Computed values

LDA predicts that ordered Hg0.375Zn0.625S (space group Pm) (+3% [010] uniaxial strain) has a calculated energy gap of 0.77 eV.
PBE predicts that Sr2BiNbO6 (space group P4/mmm) has an E_f of -2.28 eV per atom.
Experimentally, Ga0.5Al1.5O3 (alloy, R-3c) has a band gap of 7.88 eV (film, XPS energy-loss onset). HSE06@PBE predicts that ordered Ga0.5Al1.5O3 (space group R32) has a calculated energy gap of 6.73 eV.
WC gives TiMo (space group R-3m) a volume per atom of 15.8 Å³ per atom.